At the r2SCAN level, HfLaMg<sub>6</sub> [P4/mmm, tetragonal] shows a volume of 24 Å³ per atom. At the AM05 level, HgCd<sub>3</sub>Mg<sub>2</sub>Te<sub>6</sub> [P3m1, trigonal] shows a volume of 34 Å³ per atom. At the PBEsol level, MoBa<sub>3</sub>O<sub>6</sub> [C2/m, monoclinic] shows a volume of 16 Å³ per atom. According to BLYP, MoNb<sub>5</sub> [P4/mmm, tetragonal] has a volume of 18 Å³ per atom. At the PBEsol level, AlZn<sub>2</sub>Sc<sub>3</sub>Mg<sub>3</sub> [P-62m, hexagonal] shows a volume of 20 Å³ per atom. According to PBEsol, Cs2PdTe2 [Immm] has a volume of 37 Å³ per atom. According to MACE-MPA-0 (machine-learned potential), PtPd<sub>2</sub>MnO<sub>6</sub> [Cmmm, orthorhombic] (-0.75% (001) biaxial strain) has a volume of 12 Å³ per atom. At the MACE-MPA-0 (machine-learned potential) level, Zn<sub>2</sub>Au<sub>2</sub>Pd [R-3m, rhombohedral] shows a volume of 16 Å³ per atom. According to optPBE-vdW, Al<sub>2</sub>NiCo<sub>2</sub> [R3m, rhombohedral] has a volume of 12 Å³ per atom. At the r2SCAN+rVV10 level, SnTi<sub>2</sub>Sr<sub>3</sub>O<sub>9</sub> [P-3m1, trigonal] ([11-20] axis strained uniaxially by -1.2%) shows a volume of 12 Å³ per atom. According to PET-OMat-S (machine-learned potential), AlNiFeTi [F-43m, cubic] (+4.5% (001) biaxial strain) has a volume of 13 Å³ per atom. According to r2SCAN+rVV10, Ti<sub>6</sub>CSb [R-3, rhombohedral] has a volume of 16 Å³ per atom. At the PET-MAD-S 1.6 (machine-learned potential) level, CsRbNa2S2 [P4mm] shows a volume of 29 Å³ per atom. According to HSEsol, Ir<sub>2</sub>Rh [I4/mmm, tetragonal] has a volume of 14 Å³ per atom. According to HSE06, SrH<sub>2</sub>PbO<sub>2</sub>Br<sub>2</sub> [Cm, monoclinic] has a volume of 20 Å³ per atom. According to PET-OMat-S (machine-learned potential), Zn<sub>8</sub>Te<sub>7</sub>S [P3m1, trigonal] has a volume of 28 Å³ per atom. At the LDA level, CuPS3 [P42/mnm] (at 4 GPa) shows a volume of 18 Å³ per atom. At the rSCAN level, Al<sub>2</sub>BP<sub>3</sub> [P3m1, trigonal] ([0001] axis strained uniaxially by +3%) shows a volume of 18 Å³ per atom. As measured, unstrained RuV (Pm-3m) has a volume of 13.37 Å³/atom (diffraction). According to PBEsol, B2 RuV [Pm-3m, cubic] ([111] axis strained uniaxially by +4.5%) has a volume of 13 Å³ per atom. According to r2SCAN, SiN<sub>2</sub> [Pa-3, cubic] (-2.4% (001) biaxial strain) has a volume of 7 Å³ per atom. According to r2SCAN, Ti<sub>4</sub>C<sub>5</sub> [I4/m, tetragonal] has a volume of 11 Å³ per atom. At the PBEsol level, Al<sub>3</sub>GaPAs<sub>3</sub> [R3m, rhombohedral] shows a volume of 22 Å³ per atom. According to HSEsol, AgPbBr2Cl [Pm] has a volume of 35 Å³ per atom. In the lab, unstrained CV2 (Pbcn) shows a volume of 10.99 Å³/atom (diffraction). According to GFN1-xTB (tight binding), CV<sub>2</sub> [P-3m1, trigonal] ([11-20] axis strained uniaxially by -1.2%) has a volume of 11 Å³ per atom. According to LDA, RbCsSe [F-43m, cubic] has a volume of 42 Å³ per atom. In experiments on unstrained ZrBaF6 (Cmme), the volume is 15.02 Å³/atom (293 K, diffraction). At the mBEEF level, beta-ZrBaF<sub>6</sub> (+1.5% (001) biaxial strain) shows a volume of 15 Å³ per atom. According to vdW-DF2, Ir<sub>3</sub>Ru<sub>2</sub>NiSc<sub>6</sub> [C2/m, monoclinic] has a volume of 18 Å³ per atom. At the PBEsol level, PdNiCo<sub>4</sub>Fe<sub>6</sub> [C2/m, monoclinic] shows a volume of 11 Å³ per atom. At the PBEsol level, Cu2SiS2Te [Imm2] shows a volume of 20 Å³ per atom. According to r2SCAN, ZrHfO<sub>4</sub> [I-4m2, tetragonal] (5 GPa) has a volume of 14 Å³ per atom. According to r2SCAN, CuLuO<sub>2</sub> [R-3m, rhombohedral] (+2% (10-10) biaxial strain) has a volume of 15 Å³ per atom. According to MACE-MPA-0 (machine-learned potential), Cs<sub>3</sub>H<sub>2</sub>I [P-3m1, trigonal] has a volume of 40 Å³ per atom.